Within GGA-PBE, ordered PbS₀.₂₅Se₀.₂₅Te₀.₅ [R3m] is found to have a ΔE_f of -0.53 eV atom⁻¹. Mg substituting for Li (site 1 of 2) in Li2AgF4 [C2/c] (25% Mg) was studied in GGA-PBEsol (remark: doubtful: the average over energy may be far from the value at the Fermi level itself, and can even change the other way), where its DOS within ~0.4 eV of E_F equals 0.303 states/eV per atom. MoSiC₂(112̄0) [P3m1] (4.6 Å film) was studied in r²SCAN, where its average nearest-neighbor distance equals 1.860 angstrom, its vertical distance between the film's topmost and bottommost nuclei equals 3.306 angstrom and its smallest interatomic separation equals 1.801 angstrom. CdHg3S4 [P-43m] was studied in GGA-PBE, where its energy relative to the composition-weighted average of HgS and CdS in their F4̄3m forms equals -2.142 meV per atom. Within PBE0@PBE, alpha-AlH₃(112̄0) (9.0 Å film) is found to have a theoretical band gap of 3.73 eV. Measurements on bulk AlH3 (R-3c) find an optical gap of 3.72 eV (powder, UV-vis diffuse reflectance absorption edge). Within GLLB-SC, orthorhombic SnSe [Pnma] is found to have an electron band mass of 0.17 m₀. Within PET-MAD-S 1.6 (machine-learned potential), polar orthorhombic HfO₂(100) [Pca2₁] (7.9 Å film) is found to have a surface formation energy of 1.49 J/m². A sheet of Zr₂HfSe₆ [R3̄] (1 layer) was studied in PET-OMat-S+D3(BJ) (machine-learned potential), where its cleavage energy E_cl equals 0.44 J/m². Within r²SCAN, the neutral hydrogen interstitial in D022 Al₃Ti (36-atom cell) is found to have a displacement d_max of the most displaced host atom of 0.060 angstrom. α-Ti₃O₅(001) (4.9 Å film) was studied in SevenNet-0 (machine-learned potential), where its surface formation energy equals 0.94 J/m². TiGeO₄(010) [Cmmm] (9.6 Å film) was studied in HSE, where its ionisation energy equals 8.56 eV. ordered Mg₀.₂₅Cd₀.₅Zn₀.₂₅Te₀.₅S₀.₅ [P1] was studied in HSE06@PBE, where its theoretical band gap equals 2.11 eV. Gallium-site cadmium in GaReBe₄ [F4̄3m] (1 in 4) was studied in r²SCAN, where its DOS within ~0.4 eV of E_F equals 0.439 states/eV per atom. Within GGA-PBEsol, ordered K₁.₅Na₀.₅BaSnO₄ [P1] is found to have an atomic volume of 17.0 Å^3/atom. ScAlO3 [R3c] was studied in GGA-PBEsol, where its a equals 5.067 angstrom, its length of lattice vector c equals 13.17 angstrom, its mass density equals 4.082 g/cm3, its average nearest-neighbor distance equals 1.913 angstrom and its smallest interatomic separation equals 1.878 angstrom. Experimentally, ScAlO3 (perovskite, Pnma) has a density of 4.28 g/cm³. Within PBEsol+D3(BJ), ordered Mg₀.₅Zn₀.₅S₀.₅Se₀.₅(112̄0) [P3m1] (4.1 Å film) is found to have an ionisation energy of 6.40 eV. Within PW91+SOC, Pd (remark: doubtful) is found to have a DOS within ~0.4 eV of E_F of 1.612 states/eV per atom. A sheet of 1T-SnS₂ (2 layers) was studied in LDA, where its theoretical band gap equals 1.34 eV. In the lab, SnS2 (P-3m1) shows a band gap of 2.27 eV (monolayer). A neutral sodium-on-lutetium antisite in NaLuSSe [I4₁md] (32-atom cell, from the pure elements) was studied in r²SCAN, where its E_f equals 5.58 eV. In₃AsSb₂ [P3m1] was studied in LDA (remark: doubtful: it includes the strain energy of another functional's geometry), where its ΔE_f equals -0.12 eV atom⁻¹. Within r2SCAN+D3(BJ)-ATM, a neutral vacant zinc site (site 2 of 4) in Zn₂MgS₃ [Cm] (36-atom cell) is found to have a theoretical largest energy gap near the Fermi level of 2.462 eV and a theoretical energy gap between occupied and unoccupied states of 0.000 eV. The (11-20) surface of HfZrNbN3 [P3m1] (4.8 Å film) was studied in SevenNet-0 (machine-learned potential), where its surface formation energy equals 2.08 J/m². Within PBE+D3(BJ), BiSbSeTe2 [Cm] is found to have an atomic volume of 30.6 Å^3/atom. Mg₆P₃BrCl₂ [R32] was studied in PBE+D3(BJ), where its theoretical band gap equals 1.09 eV.